First-principles data

* InZnFe<sub>4</sub>Ti<sub>6</sub> (space group I4/mmm): HSE06 average DOS within approximately ±0.4 eV of the Fermi level 0.353 states/eV per atom, ω<sub>max</sub>(Γ) of the simulation cell 361.5 1/cm, excess enthalpy over a mechanical mixture of P4/mmm Ti<sub>3</sub>Fe<sub>2</sub>Zn and P4/mmm Ti<sub>3</sub>Fe<sub>2</sub>In 20.34 meV atom⁻¹
* SnBaO<sub>3</sub> (space group R-3c): QSGW calculated direct gap E<sub>g</sub>,dir 3.752 eV; vs measured: SnBaO3 (cubic perovskite, Pm-3m): smallest direct gap 3.1 eV (single crystal, optical transmission)
* Ir<sub>2</sub>CaSiGe (space group I4mm), -1% isotropic strain within the (100) plane: r2SCAN (remark: without LO-TO splitting) highest Γ-point phonon frequency 420 1/cm
* Zr<sub>3</sub>ScO (space group Pm-3m): HSE06 average DOS within approximately ±0.2 eV of the Fermi level 0.752 states/eV per atom
* wurtzite CdS (space group P63mc), at 3 GPa: PBEsol on HSE06 bands + spin-orbit coupling isotropic average of the electron mobility at T = 300 K 407.9 cm²/(V s), electron mobility (⊥ c, 300 K) 422.0 cm²/(V s), 300 K electron mobility along the crystallographic c-axis 379.6 cm²/(V s), μ<sub>p</sub> at 300 K (isotropic average) 28.67 cm²/(V s), hole mobility in the ab plane at 300 K 31.98 cm²/(V s), μ<sub>h</sub> along c at 300 K 22.06 cm²/(V s); vs measured: CdS (P63mc) at ambient pressure: electron mobility 0.03 m²/(V s), or 300 cm²/(V s) (300 K, drift mobility, intrinsic), electron mobility 265 cm²/(V s) (in the basal plane, 295 K, drift mobility, time of flight), electron mobility 0.034 m²/(V s) (300 K, pure), hole mobility 15 cm²/(V s) (in the basal plane, 295 K, drift mobility, time of flight); CdS (hexagonal, P63mc) at ambient pressure: hole mobility 50 cm²/(V s) (300 K, highest reported)
* Si6GeCSn4 (space group C2), +1.2% biaxial strain in the (001) plane: OFR2 average DOS within approximately ±0.4 eV of the Fermi level 0.131 states/eV per atom
* Ga<sub>6</sub>InP<sub>7</sub> (space group Imm2), +2.4% isotropic strain within the (001) plane: AM05 calculated E<sub>g</sub> 1.2 eV
* MnCo2Pd (space group P4mm), at 6 GPa: r²SCAN+rVV10 average DOS within approximately ±0.2 eV of the Fermi level 0.580 states/eV per atom, Fermi velocity averaged over the Fermi surface 3.546 10⁵ m/s, spin polarization ratio near the Fermi energy -52.39 %, maximum site-projected spin moment 3.731 μB